Computed values

1. KBe2BO3F2 (R32), external pressure of 10 GPa: PBEsol volume per atom 8.9 Å³ per atom [observed: KBe2BO3F2 (R32) at ambient pressure: volume = 11.78 Å³/atom (diffraction)]
2. GeCSi2O8 (C2): r2SCAN volume per atom 11.7 Å³ per atom
3. Ca3La3Sn2 (Pmmm), -3% biaxial strain parallel to (001): PET-MAD-S 1.6 (machine-learned potential) volume per atom 30.7 Å³ per atom
4. CrMnTe2 (Pmma), initial structure Pmc2_1: PBEsol volume per atom 21.0 Å³ per atom
5. ordered CsCl0.5Br0.5 (P4/mmm): r2SCAN+D3(BJ) volume per atom 37.0 Å³ per atom
6. Ca4CrO6 (C2/c): PBE+U volume per atom 12.7 Å³ per atom
7. PbCdSe2 (R-3m), +1.5% biaxial strain parallel to (0001): SevenNet-0 (machine-learned potential) volume per atom 27.1 Å³ per atom
8. MoP2 (C2/m): PBE volume per atom 14.8 Å³ per atom
9. MoCrB8 (C2/m), uniaxial [010] strain of -1.6%: PBEsol volume per atom 7.8 Å³ per atom
10. ordered ZnS0.25Se0.5Te0.25 (Aem2): Stillinger-Weber (force field) volume per atom 23.5 Å³ per atom
11. ordered AlP0.5As0.5 (Cm): PET-OMat-S (machine-learned potential) volume per atom 22.1 Å³ per atom
12. ReMoSe4 (Pmma), external pressure of 2 GPa: r2SCAN+rVV10 volume per atom 19.6 Å³ per atom
13. InAlPSb (P-4m2), -3% uniaxial strain along [100]: PBEsol volume per atom 26.7 Å³ per atom
14. GeSn3O8 (Pmmm): PET-OMAD-S (machine-learned potential) volume per atom 11.5 Å³ per atom
15. LaCoAsO (P4/nmm), external pressure of 4 GPa: PET-OMat-S (machine-learned potential) volume per atom 16.4 Å³ per atom
16. ordered Ge0.5Si2.5N4 (I-4): PET-MAD-S 1.6 (machine-learned potential) volume per atom 9.8 Å³ per atom
17. YTaO4 (P-4m2): LDA volume per atom 10.9 Å³ per atom [observed: YTaO4 (P2/c): volume = 12.25 Å³/atom (diffraction)]
18. Fe2CoNiB4 (Pm): PBEsol volume per atom 7.7 Å³ per atom
19. Mo6Ni11C5 (C2/m): PBE volume per atom 10.7 Å³ per atom
20. α-BeBr2, uniaxial [001] strain of -1.5%: PBE+D3(BJ) volume per atom 26.1 Å³ per atom [observed: unstrained BeBr2 (Ibam): volume = 26.77 Å³/atom (diffraction)]
21. FeCoB2 (Amm2): SevenNet-0 (machine-learned potential) volume per atom 7.9 Å³ per atom
22. Hg2PCl (R3m): PET-MAD-S 1.6 (machine-learned potential) volume per atom 28.4 Å³ per atom
23. HfNb2C3 (C2/m), C2/m order with 44% unlike pairs: PET-OMAD-S (machine-learned potential) volume per atom 11.4 Å³ per atom
24. ordered InSe0.75S0.25 (P3m1): vdW-DF-C09 volume per atom 28.5 Å³ per atom